Calculated properties

Ba₃Y₄O₉ (R3, rhombohedral) ((10-10) biaxial strain, ε_∥ = +2%, ε_⊥ = 0) was studied in GGA-PBEsol, where its electron effective mass m* equals 0.50 m0. Co5CuAl4 (P4/mmm) (at 5 GPa) was studied in vdW-DF2 (remark: doubtful), where its volume per atom equals 11.7 Å³/atom. B1 NpS (+1.6% equibiaxial strain in (001)) was studied in GGA-PBEsol, where its crystal density equals 11.03 g/cm^3, its mean distance to the closest neighbouring atom equals 2.696 Å, its minimum distance from S to its nearest neighbors equals 2.696 Å, its longest S bond length in the first coordination shell equals 2.741 Å and its ε_⊥ (normal to the (001) plane) equals -0.050 %. Mn₂GaS₄ (Fd-3m, cubic) was studied in r²SCAN (remark: not the ground state), where its crystal density equals 3.838 g/cm^3, its mean distance to the closest neighbouring atom equals 2.362 Å, its lattice parameter a equals 10.21 Å and its ⟨d⟩ from the Mn site to its 6 NNs equals 2.499 Å. AgGaSe₂O₈ (C2/m, monoclinic) was studied in GGA-PBEsol, where its volume per atom equals 13.5 Å³/atom. SrGe₂Te₃ (Immm, orthorhombic) was studied in GGA-PBEsol, where its formation energy per atom equals -0.54 eV atom⁻¹. Within HSE06, Ba₃BiAs₄ (Immm, orthorhombic) is found to have a G_H of 20.42 GPa, an E_Hill of 52.47 GPa, an isotropic Poisson ratio (VRH) of 0.285, a polycrystalline P-wave velocity of 3.461 km s⁻¹, a transverse elastic wave velocity in the polycrystal of 1.897 km s⁻¹ and an elastic Debye temperature θ_D of 195.0 K. Within GGA-PBEsol, Ta3Ru4Zn (R-3m) (on the lattice of V3Ru4Zn) is found to have a c33 of 707.4 GPa, a c44 of 148.3 GPa, an isotropic Poisson ratio (VRH) of 0.338, a polycrystalline P-wave velocity of 6.458 km s⁻¹, a transverse elastic wave velocity in the polycrystal of 3.192 km s⁻¹ and an elastic Debye temperature θ_D of 453.0 K. C₁₂H₃₆Cl₁₂O₆S₆Tc₃ (P-1, triclinic) (at 3 GPa) was studied in r²SCAN (remark: doubtful), where its directional harmonic mean hole mass ⟨1/m_h*⟩⁻¹ equals 4.556 m0. Nb2WVO8 (Cmmm) was studied in r²SCAN (remark: not the ground state), where its lattice parameter a equals 6.741 Å, its cell parameter along the b axis equals 6.817 Å, its lattice parameter c equals 5.897 Å, its crystal density equals 6.723 g/cm^3 and its mean distance to the closest neighbouring atom equals 1.960 Å. TiSeHBr (R3m, rhombohedral) was studied in r2SCAN+D3(BJ), where its crystal density equals 5.166 g/cm^3, its mean distance to the closest neighbouring atom equals 2.286 Å, its lattice parameter a equals 3.387 Å, its lattice parameter c equals 20.16 Å and its ⟨d⟩ from the Ti site to its 3 NNs equals 1.956 Å. SrMg₆Al₂ (P4/mmm, tetragonal) (-0.75% equibiaxial strain in (001)) was studied in TM (remark: doubtful), where its DOS near E_F (about ±0.2 eV) equals 0.385 states/eV per atom. Within r²SCAN, TaVSi₆C₈ (Pm, monoclinic) is found to have a minimum distance from Ta to its nearest neighbors of 2.042 Å and a longest Ta bond length in the first coordination shell of 2.102 Å. Within HSE06, ZnTe is found to have an electron effective mass m* of 0.11 m0. In the lab, ZnTe (F-43m) shows an electron mass of 0.12 m_e (average weighted mass). tausonite (SrTiO₃) was studied in rigid-ion Morse (force field), where its volume per atom equals 12.1 Å³/atom. As measured, it has a volume of 11.91 Å³/atom (diffraction). Within PBE0, ZnPbSeTe (P3m1, trigonal) is found to have a calculated minimum direct band gap of 2.231 eV. ScTlSe2O8 (P-3m1) was studied in vdW-DF-cx (remark: doubtful), where its directional harmonic mean hole mass ⟨1/m_h*⟩⁻¹ equals 2.518 m0. Within r²SCAN, Rh₄Co₅Ni (P-6m2, hexagonal) (+3% [11-20] uniaxial strain) is found to have a total magnetic moment per atom of 1.27 Bohr magnetons per atom. LiVPtCd (F-43m, cubic) was studied in TM, where its electron effective mass m* equals 0.49 m0. Within HISS, TaMoRuCo4Rh (Amm2) (+3% uniaxial strain along [100]) is found to have a DOS near E_F (about ±0.2 eV) of 0.367 states/eV per atom. C₂₄H₁₆S₂ (P2₁/c, monoclinic) (at 1 GPa) was studied in DD-r2SCANH, where its calculated minimum direct band gap equals 3.223 eV. Within TASK, Sb₄SSe₃Te₂ (R3m, rhombohedral) (-3% equibiaxial strain in (0001)) (remark: doubtful) is found to have an electron effective mass m* of 0.32 m0. VGa (Cmcm, orthorhombic) was studied in r²SCAN (remark: doubtful: it includes the strain energy of another functional's geometry), where its formation energy per atom equals -0.18 eV atom⁻¹. C₉Si₇ (P3m1, trigonal) was studied in OFR2 (remark: doubtful: it includes the strain energy of another functional's geometry), where its formation energy per atom equals 0.48 eV atom⁻¹.